Calculated properties

At the r²SCAN level, YVO3 (space group Pm-3m) (remark: not the ground state) shows a theoretical bandgap of 0.00 eV. When YVO3 (orthorhombic perovskite, G-type spin and C-type orbital order, Pnma) is measured, the band gap is 1.5 eV (single crystal, 10 K, reflectivity with Kramers-Kronig analysis).
According to GGA-PBE, Hf2CN (space group #166) has a theoretical bandgap of 0.00 eV.
According to GW (G₀W₀@PBE), MoSeTe (space group #160) (-1% equibiaxial strain in (0001)) has a theoretical bandgap of 0.85 eV.
According to HSE, Ge2SbAlTe5 (space group #156) (external pressure of 6 GPa) (remark: doubtful: the step to a band edge, which was taken from another method's bands, may not hold here) has a theoretical bandgap of 0.00 eV.
At the r²SCAN level, Ta2O5 (space group C2/m) (-0.5% biaxial strain in the (001) plane) shows a theoretical bandgap of 2.56 eV. Measurements on unstrained Ta2O5 (Amm2) find a band gap of 4.0 eV (powder, diffuse reflectance).
At the GGA-PBE level, Ca2ZrTiO6 (space group #123) (fixed Sr2ZrTiO6 cell) shows a theoretical bandgap of 1.55 eV.
At the revPBE+D3(BJ) level, ordered Ga0.4Al0.6As (space group #119) (+1.6% equibiaxial strain in (001), other strain components zero) shows a theoretical bandgap of 1.13 eV.
According to GGA-PBEsol, Co5NiSi3 (space group #38) has a theoretical bandgap of 0.00 eV.
According to DFT-LDA, NiAgPt2 (space group P4/mmm) (on the lattice of NiAgCu2) has a theoretical bandgap of 0.00 eV.
According to PBEsol+D3(BJ), SnBi2Sb2Te7 (space group #164) (external pressure of 1.5 GPa) (remark: doubtful: the gap is so narrow that the bands may be crossed or inverted) has a theoretical bandgap of 0.12 eV.
According to PBE0, Hg3S2Se (space group #156) (external pressure of 6 GPa) has a theoretical bandgap of 0.52 eV.
According to GGA-PBE, PtAl (space group #221) (fixed NiAl cell) has a theoretical bandgap of 0.00 eV. As measured, unstrained PtAl (cubic chiral B20 (FeSi type), P213) has a band gap of 0 eV (metallic, no gap).
According to r²SCAN, a sheet of SnCdS2 has a theoretical bandgap of 2.12 eV.
According to HSE06@PBE, Ga2AlP3 (space group #156) (+1% equibiaxial strain in (0001)) has a theoretical bandgap of 2.19 eV.
According to revPBE, SnS2 (space group #122) (+3.6% [001]/[110] shear strain) has a theoretical bandgap of 1.78 eV. In experiments on unstrained SnS2 (berndtite, P-3m1), the band gap is 2.1 eV.
At the HSE06+D3(BJ) level, SrZn2N2 (space group #164) shows a theoretical bandgap of 1.51 eV. When it is measured, the band gap is 1.6 eV (powder).
According to GGA-PBEsol, In2GaAlSb4 (space group P3m1) (+2.4% biaxial strain in the (0001) plane, other dimensions held) has a theoretical bandgap of 0.00 eV.
At the DFT-LDA level, ScB2N3 (space group #38) (fixed AlB2N3 cell) shows a theoretical bandgap of 0.83 eV.
According to DFT-LDA, ZrWC (space group #132) has a theoretical bandgap of 0.00 eV.
At the r²SCAN level, MgRh6P4 (space group #187) (+2% equibiaxial strain in (0001), other strain components zero) shows a theoretical bandgap of 0.00 eV.
According to DFT-LDA, SrAg2Si2 (space group #139) (external pressure of 3 GPa) has a theoretical bandgap of 0.00 eV.
At the GGA-PBE level, LaScHf2O7 (space group #5) (-0.8% [010] uniaxial strain) shows a theoretical bandgap of 4.35 eV.
According to GGA-PBEsol, ordered Sn0.625Ge0.375 (space group #215) (+1.2% equibiaxial strain in (001)) has a theoretical bandgap of 0.00 eV.
At the WC level, ordered PbS0.5Se0.5 (space group #12) shows a theoretical bandgap of 0.18 eV. Experimentally, PbS0.5Se0.5 (alloy, Fm-3m) has a band gap of 0.33 eV (300 K).
At the optB86b-vdW level, CeNi4Pb (space group #65) shows a theoretical bandgap of 0.00 eV.
At the LDA (VWN) level, Se2S (space group C2) (-2% biaxial strain in the (001) plane) shows a theoretical bandgap of 0.68 eV.
According to HSE06@PBE, ordered SnSe0.5S1.5 (space group #166) has a theoretical bandgap of 1.52 eV.
According to PBE+rVV10L, matlockite-type SrFCl (space group P4/nmm) has a theoretical bandgap of 5.87 eV.
At the r²SCAN level, Hf2ZrTiO8 (space group #111) (-1.5% equibiaxial strain in (001)) shows a theoretical bandgap of 3.89 eV.
According to PBE0@PBE, a two-dimensional structure of GaTe has a theoretical bandgap of 2.81 eV.
According to GW (G₀W₀@PBE), HgF2 (space group #136) has a theoretical bandgap of 3.31 eV.
According to HSE06@PBE, tetragonal CaWO4 has a theoretical bandgap of 5.84 eV.